DFT results

[GGA-PBEsol] trigonal MgZnSe2 (magnesium zinc selenide) (P3m1, trigonal), +1.5% [0001] uniaxial strain: cell volume per atom = 24.4 Å³/atom
[RPBE] Ni4TiSnO8 (F-43m) (remark: not the ground state): maximum local spin moment = 1.557 Bohr magnetons
[GGA-PBEsol] cubic Ta6GaAl intermetallic (Pm-3, cubic): crystallographic density D_x = 14.45 g/cm3, average nearest-neighbor distance ⟨d_NN⟩ = 2.640 Å, unit cell dimension a = 5.141 Å, mean distance d_avg of the 14 nearest atoms from the Ta site = 2.987 Å
[HSE] MoS2 (molybdenum sulfide), 2D slab: E_vac − E_CBM = 3.89 eV
[r2SCAN+rVV10] La4PdNiO8 (C2/m), at 4.5 GPa (remark: not the ground state): electronic DOS in a window of about ±0.4 eV centered on the Fermi energy = 0.055 states/eV per atom, spin polarization near the Fermi level = 21.24 %, maximum local spin moment = 1.509 Bohr magnetons
[r²SCAN] trigonal Cd3Be3S5Se (P3m1, trigonal): harmonic mean of the directional hole effective masses = 0.641 m_e
[GGA-PBE] orthorhombic RbLuTi2O6 (rubidium lutetium titanium oxide) (Amm2, orthorhombic): calculated lowest direct band-gap energy E_dir = 2.996 eV
[rev-vdW-DF2] orthorhombic PdSeS (Pca21, orthorhombic), +2% (001) biaxial strain: unit cell dimension a = 5.894 Å, cell parameter along the b axis = 5.798 Å, c-axis lattice parameter = 6.995 Å, crystallographic density D_x = 6.042 g/cm3, average nearest-neighbor distance ⟨d_NN⟩ = 2.312 Å, shortest center-to-vertex distance in the Se coordination polyhedron = 2.273 Å
[GGA-PBEsol] SrCoOSe (Cmcm), on the lattice of BaCoOSe: magnetic moment = 0.74 μ_B/atom
[CHGNet 0.3.0 (machine-learned potential)] tetragonal CuO (copper oxide) (P42/mmc, tetragonal), -4.5% (001) biaxial strain: cell volume per atom = 10.5 Å³/atom [measured: unstrained CuO (C2/c): volume = 10.13 Å³/atom (diffraction)]
[r2SCAN+D3(BJ)] tetragonal K3HI2 (P4/mmm, tetragonal), keeping the Rb3HI2 lattice: effective mass of electrons = 0.49 m_e
[SevenNet-0 (machine-learned potential)] tetragonal FeCo2Ni intermetallic (P4/mmm, tetragonal), +3.6% (001) biaxial strain: E_strain = 20.46 meV atom⁻¹, average in-plane normal stress (+ tensile, − compressive) = 6.451 GPa